{"formula": "monoclinic Ge₈S₂Se₅Te", "sg": "#6", "case": "-1% uniaxial strain along [100]", "xc": "DFT (r2SCAN)", "direction-averaged hole mass m_h (harmonic mean) [mₑ]": 0.459}
{"formula": "monoclinic GaAlSb₂", "sg": "#8", "case": "+1.6% uniaxial strain along [001]", "xc": "DFT (LDA)", "remark": "doubtful: the gap is so narrow that the bands may be inverted", "direction-averaged hole mass m_h (harmonic mean) [mₑ]": 0.113}
{"formula": "tetragonal elemental iron", "sg": "#139", "xc": "DFT-PBE", "volume per atom [A^3/atom]": 10.8, "lab value": "Fe (Im-3m): volume = 11.78 Å³/atom (298 K, diffraction)"}
{"formula": "InAl3As4", "sg": "Amm2", "xc": "r2SCAN+rVV10", "calculated energy gap [eV]": 1.48}
{"formula": "tetragonal ScBiRu₂O₆", "sg": "#123", "xc": "DFT-PBEsol", "remark": "doubtful", "density of electronic states g(E) within roughly 0.2 eV on either side of the Fermi level [states/eV per atom]": 0.331}
{"formula": "W3MoS5Se3", "sg": "Pm", "case": "at 4 GPa", "xc": "GFN1-xTB (tight binding)", "direction-averaged hole mass m_h (harmonic mean) [mₑ]": 0.566}
{"formula": "tetragonal In₅GaAs₆", "sg": "#115", "xc": "DFT-PBEsol", "ΔE_f [eV per atom]": -0.20}
{"formula": "In₃GaTe₄", "case": "two-dimensional crystal, +3% biaxial strain in its plane", "xc": "BLYP", "conduction band minimum below the vacuum level [eV]": 4.15}
{"formula": "Cu3PBi", "sg": "Pmm2", "xc": "DFT-PBE", "ΔE_f [eV per atom]": 0.23}
{"formula": "orthorhombic SnSiO₄", "sg": "#65", "case": "+1% biaxial strain in the (001) plane", "xc": "DFT-PBEsol", "maximum distance from Si to its first-shell neighbors [Å]": 1.863, "strain perpendicular to the (001) plane [%]": -0.635}
{"formula": "Sc3AlN4", "sg": "Pm", "xc": "DFT-PBE", "distance from scandium to the closest atom in its first coordination shell [Å]": 2.057, "maximum distance from Sc to its first-shell neighbors [Å]": 2.335}
{"formula": "Na6S5O", "sg": "P31m", "case": "-0.5% biaxial strain in the (0001) plane", "xc": "DFT-PBEsol", "remark": "doubtful", "lowest zone-centre optic mode frequency (negative when imaginary) [cm-1]": 38.54, "average electronic part of the relative permittivity": 3.744, "directionally averaged long-wavelength refractive index": 1.935}
{"formula": "rhombohedral PtNiCu₃", "sg": "#160", "case": "+3% biaxial strain in the (0001) plane", "xc": "EAM (force field)", "volume per atom [A^3/atom]": 12.6}
{"formula": "monoclinic MgCd₂Zn₂O₅", "sg": "#12", "case": "-2.25% uniaxial strain along [100]", "xc": "DFT-PBE", "volume per atom [A^3/atom]": 11.5}
{"formula": "tetragonal In₅AlP₆", "sg": "#115", "xc": "MACE-MPA-0 (machine-learned potential)", "volume per atom [A^3/atom]": 25.6}
{"formula": "KBiHf2O6", "sg": "P4/mmm", "xc": "MACE-MPA-0 (machine-learned potential)", "remark": "without LO-TO splitting", "top zone-centre optical mode [cm-1]": 772}
{"formula": "LiMoN2", "sg": "R3m", "case": "+1% biaxial strain in the (10-10) plane", "xc": "DFT-PBE", "density of electronic states g(E) within roughly 0.2 eV on either side of the Fermi level [states/eV per atom]": 0.642, "avg. Fermi velocity v_F [10⁵ m/s]": 2.909, "strain-induced change in total energy [meV atom⁻¹]": 1.755, "avg. in-plane stress (+ = tension) [GPa]": 3.084}
{"formula": "cubic Al₃GaP₄", "sg": "#215", "case": "-1.5% uniaxial strain along [001]", "xc": "PET-OMat-S (machine-learned potential)", "volume per atom [A^3/atom]": 20.8}
{"formula": "WMoTe4", "case": "sheet, +0.75% uniaxial strain in its plane, at right angles to a shortest lattice vector", "xc": "HSE06@PBE", "ionization energy [eV]": 4.88}
{"formula": "Cs3Sb", "sg": "Fm-3m", "case": "at 2 GPa", "xc": "DFT (r2SCAN)", "volume per atom [A^3/atom]": 43.2}
{"formula": "rhombohedral TaWCo₃Cu", "sg": "#160", "case": "-0.5% biaxial strain in the (0001) plane", "xc": "DFT (LDA)", "volume per atom [A^3/atom]": 11.8}
{"formula": "orthorhombic gallium orthotantalate", "sg": "#36", "case": "+2% biaxial strain in the (010) plane, other dimensions held", "xc": "DFT-PBE", "strain-induced change in total energy [meV atom⁻¹]": 7.562, "avg. in-plane stress (+ = tension) [GPa]": 4.848}
{"formula": "tetragonal lutetium orthoaluminate", "sg": "#140", "xc": "HSE06@PBE", "calculated minimum vertical band gap [eV]": 5.929}
{"formula": "hexagonal Sr₃CrN₃", "sg": "#176", "xc": "PW91", "density of electronic states g(E) within roughly 0.4 eV on either side of the Fermi level [states/eV per atom]": 0.275}